monoclinic Cd₃Nb₂O₈ [No. 12] by r2SCAN meta-GGA → E_f -2.14 eV atom⁻¹
rhombohedral ordered Cd₀.₂Hg₀.₈Se₀.₂Te₀.₈ [No. 160] by PET-OMAD-S (machine-learned potential) → E_f -0.19 eV atom⁻¹
orthorhombic Ga₃PSb₂ [No. 44] by AM05 → E_f -0.19 eV atom⁻¹
cubic Mg₃Ca [No. 225] by r2SCAN meta-GGA → E_f -0.05 eV atom⁻¹
monoclinic Y₂AgAuS₄ [No. 6] by vdW-DF-cx (remark: doubtful: it includes the strain energy of another functional's geometry) → E_f -1.37 eV atom⁻¹
monoclinic Ba₄AgAu₃Sb₄ [No. 5] by DFT (PBEsol) → E_f -0.86 eV atom⁻¹
orthorhombic Ca₄Cu₄As₂BiSb [No. 44] by r2SCAN meta-GGA → E_f -0.78 eV atom⁻¹
orthorhombic HfMoTi₂N₄ [No. 25] by HSE06 hybrid DFT → E_f -1.37 eV atom⁻¹
MnP-type PtGe [Pnma] by r2SCAN meta-GGA → E_f -0.47 eV atom⁻¹; vs experiment: formation enthalpy -91 kJ/mol (by direct synthesis calorimetry)
tetragonal Ti₂NbAu [No. 123] by TM → E_f -0.24 eV atom⁻¹
tetragonal YNiGa₂Al₄ [No. 123] by MACE-MPA-0 (machine-learned potential) → E_f -0.47 eV atom⁻¹
SbInSe2Te [Cm] by DFT-LDA (remark: doubtful: it includes the strain energy of another functional's geometry) → E_f -0.33 eV atom⁻¹
rhombohedral ScNaSe₂ [No. 160] by RPA@r²SCAN → E_f -1.73 eV atom⁻¹
monoclinic V₄Ir [No. 12] by AM05 (remark: doubtful: it includes the strain energy of another functional's geometry) → E_f -0.31 eV atom⁻¹
TaCuNi [P63/mmc] by DFT-LDA → E_f -0.08 eV atom⁻¹
triclinic HfTaRh₂ [No. 2] by r2SCAN meta-GGA → E_f -0.67 eV atom⁻¹
tetragonal SrAu₂O₂ [No. 141] by BEEF-vdW → E_f -1.18 eV atom⁻¹
orthorhombic ScCoC₂ [No. 38] by HSE06 hybrid DFT → E_f -0.27 eV atom⁻¹
YAgSe2 [P212121] by DFT-LDA (remark: doubtful: it includes the strain energy of another functional's geometry) → E_f -1.18 eV atom⁻¹
tetragonal BVO₄ [No. 82] by SCAN → E_f -2.56 eV atom⁻¹
ThCr2Si2-type SrCo2Si2 [I4/mmm] by DFT (PBEsol) → E_f -0.58 eV atom⁻¹
trigonal Ta₄W₂Ru₃ [No. 164] by r2SCAN meta-GGA → E_f -0.16 eV atom⁻¹
hexagonal ordered ScTe₀.₅Se₀.₅ [No. 187] by PET-OMat-S (machine-learned potential) → E_f -1.37 eV atom⁻¹
tetragonal ordered Mg₀.₄Cd₀.₄Zn₀.₂Te [No. 119] by DFT-LDA → E_f -0.53 eV atom⁻¹